Computed values

* Zr<sub>2</sub>SrBaO<sub>6</sub> [P4/mmm, no. 123]: PBEsol calculated direct band gap 3.448 eV
* VTaO<sub>5</sub> [Cmcm, no. 63], at 4 GPa: PBE0 calculated energy gap 3.3 eV
* MoTiH [Cm, no. 8]: PET-OMat-S (machine-learned potential) formation energy per atom -0.1 eV atom⁻¹
* Al<sub>3</sub>GaInAs<sub>5</sub> [R3m, no. 160]: PBE m<sub>h</sub>* (harmonic average over directions) 0.137 m_0
* NiCdSeTe [Cm, no. 8]: PET-OMat-S (machine-learned potential) Hill-averaged shear modulus G<sub>H</sub> 7.98 GPa, VRH-averaged elastic modulus E 22.75 GPa, largest normal-mode wavenumber at the simulation cell's Brillouin-zone center 228.4 1/cm, VRH Poisson's ratio 0.426, longitudinal sound speed in the polycrystalline material 3.225 km s⁻¹, S-wave velocity of the polycrystalline material 1.159 km s⁻¹
* MnSiN<sub>2</sub> [Pna2<sub>1</sub>, no. 33]: PBEsol m<sub>h</sub>* (harmonic average over directions) 1.205 m_0, highest spin moment of any atom 3.469 μB
* Li2BC2 [I4/mmm]: r²SCAN average DOS within approximately ±0.2 eV of the Fermi level 0.264 states/eV per atom
* PtSSe [P-3m1, no. 164]: PBE (remark: doubtful) average DOS within approximately ±0.2 eV of the Fermi level 0.159 states/eV per atom
* ZrCl<sub>3</sub> [P6<sub>3</sub>/mcm, no. 193]: rSCAN (remark: doubtful) average DOS within approximately ±0.2 eV of the Fermi level 0.291 states/eV per atom
* TiAl [P-6m2]: r²SCAN V/N 17 Å3/atom
* CoMn [Pm-3m, no. 221], (111) biaxial strain, ε<sub>∥</sub> = +3%, ε<sub>⊥</sub> = 0: PBEsol net spin moment 2.0 μ_B/atom
* FeSi-type RuSi: LDA V/N 13 Å3/atom
* PtTe<sub>2</sub> [P-3m1, no. 164]: LDA formation energy per atom -0.4 eV atom⁻¹; vs experiment: formation enthalpy -81 kJ/mol, or -0.28 eV/atom (powder, 298.15 K, calorimetry)
* Sr3HfTiO7 [I4mm], +2.4% biaxial strain in the (001) plane: r²SCAN strain perpendicular to the (001) plane -1.367 %
* V<sub>2</sub>NbTaO<sub>10</sub> [Pm, no. 6]: PBE min. Ta–1NN distance 1.836 Å, first-shell Ta bond distance (max.) 2.245 Å
* Bi<sub>3</sub>In<sub>5</sub> [I4/mcm, no. 140], +1.5% strain along the [110] axis, no transverse cell relaxation: PBE calculated energy gap 0.0 eV; vs experiment: unstrained Bi3In5 (tetragonal, I4/mcm): band gap 0 eV (a metal, no gap)